| crystal | space group | system | method | remark | result | experimental value |
|---|---|---|---|---|---|---|
| PtNiGe2 | #14 | (010) facet, 8.9 Å thick film | GGA-PBEsol | - | avg. NN distance r_NN 2.395 Å; film thickness t from the outermost nuclear positions 7.902 Å; separation of the closest pair of atoms 2.315 Å | - |
| Hf2TiVO8 | #8 | - | GGA-PBE | - | mass per unit volume 6.026 g/cm3; avg. NN distance r_NN 1.900 Å; lattice parameter a 12.71 Å; unit-cell parameter b 3.886 Å; lattice constant c 6.801 Å; ∠(a, c) of the conventional cell 106.8 degrees | - |
| fcc Ca | Fm-3m | (110) surface, 11.7 Å film | r²SCAN | - | calculated E_g 0.0 eV | bulk Ca (Fm-3m): band gap = 0 eV (a metal, no gap) |
| cubic Laves phase SrAl2 | - | neutral aluminum self-interstitial, supercell of 24 atoms, under aluminum-rich conditions | GGA-PBEsol | doubtful | energy of formation 2.1 eV | - |
| MoO3 | #129 | - | r²SCAN | - | volume 14 Å^3/atom | MoO3 (Pnma): volume = 12.69 Å³/atom (diffraction) |
| Li2CuVS4 | P-42m | - | GGA-PBEsol | - | lattice parameter a 5.896 Å; lattice constant c 5.288 Å | - |
| 4H-CdI2 | - | two-dimensional (2D) nanosheet, 1-layer-thick film | HSE06@PBE | - | VBM depth below vacuum 6.9 eV | - |
| SrCu2O3 | Pmmn | (100) surface, 9.9 Å film | r²SCAN | - | calculated E_g 0.0 eV | - |
| W2MoS5Se | - | sheet | WC | doubtful | electron affinity χ 4.3 eV | - |
| Zn3S2Se | #44 | (100) facet, 9.6 Å thick film | PBEsol+U | - | calculated E_g 2.5 eV | - |
| PdSeO3 | P21/m | sheet, 2 layers | HSE06@PBE | - | electron affinity χ 3.8 eV | - |
| FeCu | #123 | - | GGA-PBEsol | - | net spin moment 1.3 μB per atom | FeCu (alloy, Fm-3m): saturation moment per atom = 1.162 μB (0 K, saturation magnetization) |
| Ca2NH | P-3m1 | Si substituting for N, 1 in 9 | GGA-PBE | - | substitutional energy 4.4 eV | - |
| alpha-CdSO4 | - | (100) facet, 13.2 Å thick film | GGA-PBEsol | - | electron affinity χ 5.0 eV | - |
| SnSiGe2 | #122 | neutral silicon on the germanium site, referenced to the elemental phases, 32 atoms per supercell, biaxial ε_∥ = -3% in (001) | revPBE+D3(BJ) | doubtful: it includes the strain energy of another functional's geometry | energy of formation 0.1 eV | - |
| AlBAsSb | R3m | (11-20) surface, 7.8 Å film | GGA-PBE | - | electron affinity χ 4.4 eV | - |